DFT results

| Crystal | Space group | System | experimental value | Method | B<sub>0</sub> [GPa] |
|---|---|---|---|---|---|
| hexagonal hafnium cobalt boride HfCo<sub>3</sub>B<sub>2</sub> | P6/mmm | - | - | r2SCAN meta-GGA | 273 |
| Li5Mo3O8 | R3m | - | - | r2SCAN meta-GGA | 145 |
| cubic Pt-In compound Pt<sub>7</sub>In | Fm-3m | - | - | r2SCAN meta-GGA | 244 |
| open-framework Si (Si24) | Cmcm | - | bulk modulus 91 GPa (powder, synchrotron X-ray diffraction in a diamond anvil cell) | r²SCAN+rVV10 | 86 |
| orthorhombic gadolinium titanium silicide GdTiSi<sub>2</sub> | Pmn2<sub>1</sub> | - | - | GGA-PBE | 106 |
| rhombohedral niobium vanadium carbide NbVC<sub>2</sub> | R-3m | - | - | GGA-PBE | 298 |
| tetragonal barium scandium oxide Ba<sub>2</sub>Sc<sub>2</sub>O<sub>5</sub> | P4/mmm | - | - | r2SCAN meta-GGA | 116 |
| rock salt europium telluride | - | - | bulk modulus 40 GPa | r2SCAN meta-GGA | 35 |
| orthorhombic Cl<sub>3</sub>NU | Cmcm | - | - | r²SCAN+rVV10 | 37 |
| orthorhombic scandium tungsten rhenium boride ScW<sub>2</sub>Re<sub>2</sub>B<sub>5</sub> | Cmcm | - | - | r2SCAN meta-GGA | 310 |
| SrCaAu2Ge2 | P-6m2 | - | - | r2SCAN meta-GGA | 64 |
| tetragonal lutetium ruthenium telluride Lu<sub>2</sub>RuTe<sub>2</sub> | I-42d | - | - | r2SCAN meta-GGA | 83 |
| hexagonal terbium gold germanide TbAuGe | P6<sub>3</sub>mc | - | - | GGA-PBE | 93 |
| orthorhombic AsTeTi | Immm | - | - | GGA-PBE | 81 |
| orthorhombic Mo-Ni-Cu compound Mo<sub>3</sub>Ni<sub>6</sub>Cu | Pmmm | - | - | GGA-PBE | 219 |
| tetragonal calcium rhodium silicide CaRh<sub>2</sub>Si<sub>2</sub> | I4/mmm | - | - | r2SCAN meta-GGA | 131 |
| hexagonal zirconium selenide ZrSe | P6<sub>3</sub>/mmc | - | - | r2SCAN meta-GGA | 125 |
| YAl3C3 | R3m | - | - | r2SCAN meta-GGA | 163 |
| NaCrGe2O6 | C2/c | - | - | r2SCAN meta-GGA | 99 |
| triclinic potassium thallium selenide K<sub>2</sub>Tl<sub>8</sub>Se<sub>5</sub> | P1 | - | - | r²SCAN+rVV10 | 21 |
| orthorhombic MoO<sub>3</sub> (molybdenum trioxide) | Ama2 | - | - | r²SCAN+rVV10 | 63 |
| Cs3PdAuO4 | P1 | - | - | r²SCAN+rVV10 | 28 |
| tetragonal potassium manganese phosphide KMn<sub>2</sub>P<sub>2</sub> | I4/mmm | - | - | r²SCAN+rVV10 | 34 |
| tetragonal B<sub>3</sub>CLi | P4/mbm | - | - | r2SCAN meta-GGA | 165 |
| trigonal Be<sub>3</sub>N<sub>3</sub>Sb | P-3 | - | - | r²SCAN+rVV10 | 53 |
| Y2CuBr | R-3m | - | - | r2SCAN meta-GGA | 44 |
| WC-type chromium monocarbide | P-6m2 | without spin polarization | - | GGA-PBE | 344 |
| hexagonal vanadium molybdenum nitride VMo<sub>2</sub>N<sub>3</sub> | P-6m2 | - | - | r2SCAN meta-GGA | 367 |
| Ni5ZnB4 | #12 | - | - | GGA-PBE | 214 |
| delafossite CuO<sub>2</sub>Y | R-3m | - | - | r2SCAN meta-GGA | 128 |
| Zr2N2S | P-3m1 | - | - | r²SCAN+rVV10 | 172 |
| hexagonal Mo-Pt compound MoPt<sub>3</sub> | P6<sub>3</sub>/mmc | - | - | GGA-PBE | 263 |